First-principles data

Calculations on triclinic V2MgTeO7 in P-1, #2 with r2SCAN yield a modulus of rigidity of 41 GPa and a Young's modulus of elasticity of 105 GPa. Calculations on the cubic Nb-Rh-Pd compound Nb6RhPd (2 1 1) surface in Pm-3, #200 with r2SCAN yield an E_vac − EF of 3.93 eV. Calculations on MgGeAs2 in I-42d with r2SCAN+rVV10 yield a net magnetic moment μ of 0.00 μB/atom. Calculations on monoclinic BiRuTe (bismuth ruthenium telluride) in P21/c, #14 with phonons at Γ and the response to a field (r2SCAN+rVV10) yield an ε_static as supplied to AMSET of 36.6 and an effective energy of the polar optical phonons of 25 meV. With HSE06, we obtain for tetragonal Dy2O2Te in I4/mmm, #139 a volumetric mass density of 8.46 g/cm³ and an E_compound − E_competing phases of 11 meV/atom. With AMSET (on r2SCAN's bands), we obtain for tetragonal Al2MoO6 (aluminum molybdenum oxide) in P42/mnm, #136 an electron mobility (μe) in the PD of 44.4 cm²/(V s) and a mobility μp of holes in the photodiode material of 28.5 cm²/(V s). With r2SCAN, we obtain for orthorhombic ZrTiC (zirconium titanium carbide) in Imma, #74 a modulus of rigidity of 76 GPa and a Young's modulus of elasticity of 192 GPa. With r2SCAN, we obtain for orthorhombic Ti-Mo compound Ti3Mo in Cmcm, #63 a ⟨ε2^inter⟩ (λ = 800–2500 nm) of 57.3, an average C_abs/V of a small sphere in water (λ = 700–1350 nm) of 4.07 μm² per μm³ and an average C_abs/V of a small sphere in water (λ = 400–700 nm) of 13.3 μm² per μm³. With r2SCAN, we obtain for Ta2C in Pbcn a modulus of rigidity of 146 GPa and a Young's modulus of elasticity of 373 GPa. With r2SCAN with independent particles and r2SCANh's gap, at long wavelengths, we obtain for pseudocubic Si3P4 in P-43m (gap: own, wavelength: 589, thickness: 500) a static refractive index in the independent-particle approximation of 3.293 and a static birefringence Δn (IPA) of 0.000. Calculations on orthorhombic C3O6N8 in P21212, #18 with r2SCAN+rVV10 yield an E_f of 0.17 eV/atom. Calculations on triclinic FeVMoO7 (iron vanadium molybdenum oxide) in P-1, #2 with r2SCAN+U+rVV10, with HSE06's ε∞ yield an εs of 11.9. Calculations on Ta2Mo in I4/mmm with r2SCAN yield a bulk modulus K of 223 GPa. With r2SCAN+rVV10, we obtain for rhombohedral Tl2Sb3Te6 in R-3m, #166 an a-axis plasma energy ħω_p of 2.43 eV, a ħω_p,b of 2.43 eV, a plasma frequency ωp along c of 2.02 eV and a largest principal plasma frequency of 2.43 eV. Calculations on tetragonal RbLa2Mn2O7 (rubidium lanthanum manganese oxide) in I4/mmm, #139 with r2SCAN+U yield a bulk modulus K of 153 GPa. With r2SCAN, we obtain for the (0 1 0) facet of orthorhombic Sr2ScGaO5 (strontium scandium gallium oxide) in Ima2, #46 a γ_surf of 1.27 J/m2. With r2SCAN, we obtain for MgPt3Ga3 in Ia-3d a cell volume per atom of 16.0 Å^3/atom. Calculations on Li5Ni3N3 in P-62m with r2SCAN, for the best-conducting or the mean polarisation yield a lowest plasmon energy for the most conductive or the average polarisation of 4.40 eV. Calculations on monoclinic Ba4SI3 in P2/c, #13 with PBEsol yield a modulus of rigidity of 14 GPa and a Young's modulus of elasticity of 36 GPa. Calculations on orthorhombic Sr3Ga2O6 (strontium gallium oxide) in Pbcn, #60 with r2SCAN yield a net magnetic moment μ of 0.00 μB/atom. Calculations on PbSb2O6-type CaSb2O6 in P-31m with r2SCAN+rVV10 yield a net magnetic moment μ of 0.00 μB/atom. With r2SCAN+rVV10, we obtain for orthorhombic Sr2Ge in Pnma a cell volume per atom of 33.1 Å^3/atom. In the lab, Sr2Ge (Pnma) shows a volume of 33.67 Å³/atom (diffraction). With r2SCAN, we obtain for LaTa2O6 in C2/m a variation of reflectance R with polarisation at 633 nm of 16 points, a ⟨ε2^inter⟩ (λ = 800–2500 nm) of 0.9, an average C_abs/V of a small sphere in water (λ = 700–1350 nm) of 17.8 μm² per μm³ and an average C_abs/V of a small sphere in water (λ = 400–700 nm) of 5.9 μm² per μm³. With Boltzmann equation in r2SCAN, we obtain for monoclinic FeCaTeO6 in C2, #5 an off-diagonal share of the lattice thermal conductivity at 300 K from r2SCAN Boltzmann transport of 2.96 % and an average frequency-normalised phonon linewidth at 300 K (Boltzmann transport, r2SCAN) of 1.50 %. With G0W0@r2SCAN, we obtain for hexagonal CaNi4B (calcium nickel boride) in P6/mmm, #191 a τe at 2 eV (G₀W₀) of 6.8 fs, a G₀W₀ IMFP for 2 eV electrons of 3.1 nm, a G₀W₀ IMFP for 5 eV electrons of 0.8 nm, a quasihole lifetime at 2 eV from one-shot GW of 1.9 fs and an inelastic mean free path (IMFP) of 2 eV holes from G₀W₀ of 0.3 nm. With r2SCAN, we obtain for the orthorhombic NiCuSbS3 (0 0 1) surface in P212121, #19 (nonmagnetic calculation) a γ_surf of 0.32 J/m2. With r2SCAN, we obtain for triclinic LiAg3O4 (lithium silver oxide) in P-1, #2 an E_f of -0.51 eV/atom. Calculations on orthorhombic Li-Ag compound Li3Ag2 in Cmcm, #63 with r2SCAN+rVV10 yield an a-axis plasma energy ħω_p of 5.57 eV, a ħω_p,b of 5.70 eV, a plasma frequency ωp along c of 6.20 eV and a largest principal plasma frequency of 6.20 eV. Calculations on monoclinic Cu2GeS3 in Cc with r2SCANh yield a net magnetic moment μ of 0.00 μB/atom. Calculations on cubic SnO2 in Pa-3, #205 with HSE06 yield a calculated direct gap Eg^dir of 2.76 eV. In the lab, SnO2 (P42/mnm) shows a band gap of 3.62 eV (300 K). With r2SCAN, we obtain for orthorhombic Pr-Ni-Ga compound Pr3NiGa in Pmc21, #26 a modulus of rigidity of 16 GPa and a Young's modulus of elasticity of 43 GPa. Calculations on monoclinic Nd2MgTiO6 (neodymium magnesium titanium oxide) in P21/c, #14 with r2SCAN yield an E_f of -3.52 eV/atom.